Computed values

* orthorhombic RuLa₂Ge (Amm2, No. 38): DFT (r2SCAN) atomic volume 25.6 Å3/atom
* orthorhombic PdY (Cmcm, No. 63), [010] axis strained uniaxially by +2.4%: HSE03 atomic volume 22.7 Å3/atom
* cubic Zn₄Mo (Im3̄m, No. 229): DFT (r2SCAN) atomic volume 20.7 Å3/atom
* tetragonal Al₄Mo₂Y (I4/mmm, No. 139): mBEEF atomic volume 17.0 Å3/atom
* orthorhombic Ga₂ZnPdLa (F222, No. 22): DFT (r2SCAN) atomic volume 19.6 Å3/atom
* tetragonal MoWNbTa (I4/mmm, No. 139), under biaxial strain of -0.5% in the (001) plane: MACE-MPA-0 (machine-learned potential) atomic volume 16.9 Å3/atom
* tetragonal MgSrSb (I4/mmm, No. 139): TM atomic volume 28.9 Å3/atom
* rhombohedral Pt₄P₃N₅ (R3, No. 146): DFT (r2SCAN) atomic volume 11.7 Å3/atom
* tetragonal Pd₂Ta₃ (I4/mmm, No. 139), under biaxial strain of +1% in the (001) plane: r2SCAN-L atomic volume 17.1 Å3/atom
* tetragonal CoPdHfSi₂ (I4̄m2, No. 119): DFT (PBEsol) atomic volume 14.2 Å3/atom
* PbGeTe4 (I422), +1% biaxial strain in the (001) plane: DFT (r2SCAN) atomic volume 31.7 Å3/atom
* trigonal Sn₃Ti₂S₇Se₃ (P3m1, No. 156), [112̄0] axis strained uniaxially by -1.5%: PET-OMAD-S+D3(BJ) (machine-learned potential) atomic volume 20.1 Å3/atom
* orthorhombic ZrSc₂Te₄ (Cmmm, No. 65): PET-OMat-S (machine-learned potential) atomic volume 28.1 Å3/atom
* CdNbPt2 (P4/mmm): r2SCAN-L atomic volume 17.0 Å3/atom
* KLiZnS2 (I-4m2): DFT (r2SCAN) atomic volume 20.5 Å3/atom
* RbKCd2Sb2 (P-3m1): PET-OMAD-S (machine-learned potential) atomic volume 35.1 Å3/atom
* trigonal GeBiTe₃ (P3̄1m, No. 162): r2SCAN+D3(BJ) atomic volume 34.1 Å3/atom
* Ca2MgS3 (Immm): DFT-LDA atomic volume 20.1 Å3/atom
* tetragonal NbBaNO₂ (P4mm, No. 99): DFT-LDA atomic volume 13.8 Å3/atom
* Mg2ZnCdTe4 (Pm), +2.4% biaxial strain in the (001) plane: OFR2 atomic volume 32.7 Å3/atom
* D1a Ni₄W, [110] axis strained uniaxially by +2.4%: DFT (PBEsol) atomic volume 11.4 Å3/atom; vs measured: unstrained Ni4W (I4/m): volume 11.67 Å³/atom (diffraction)
* cubic Te (Pm3̄m, No. 221), pressurized to 3 GPa: DFT-LDA atomic volume 30.0 Å3/atom; vs measured: Te (P3121) at ambient pressure: volume 33.99 Å³/atom (diffraction)
* Ti4Si3Pd (P4/mmm): r2SCAN+SOC atomic volume 14.5 Å3/atom
* orthorhombic Zn₃Ca₂SrBa₆ (Cmm2, No. 35): DFT (PBEsol) atomic volume 40.3 Å3/atom
* La4Rh4PbSi3 (I4mm): r2SCAN+SOC atomic volume 22.5 Å3/atom
* triclinic ordered Si₀.₂₅Ge₀.₇₅O₂ (P1, No. 1): MACE-MPA-0+D3(BJ) (machine-learned potential) atomic volume 16.8 Å3/atom
* cubic In₄ZnMgO₈ (F4̄3m, No. 216), [111] axis strained uniaxially by -2.25%: DFT (r2SCAN) atomic volume 12.6 Å3/atom
* cubic ZnLiP (F4̄3m, No. 216), under biaxial strain of -2% in the (111) plane: SevenNet-l3i5 (machine-learned potential) atomic volume 15.5 Å3/atom; vs measured: unstrained ZnLiP (F-43m): volume 16.08 Å³/atom (diffraction)
* rucklidgeite (Bi₂PbTe₄) (R3̄m, No. 166): SCAN+rVV10 atomic volume 34.1 Å3/atom
* Cu2B2S3Se (C2), -1% biaxial strain in the (001) plane: DFT (r2SCAN) atomic volume 14.5 Å3/atom
* rhombohedral MgCa₄Te₅ (R3̄m, No. 166): GAM atomic volume 33.0 Å3/atom
* rhombohedral YFrSe₂ (R3̄m, No. 166): r2SCAN+D3(BJ)-ATM atomic volume 33.0 Å3/atom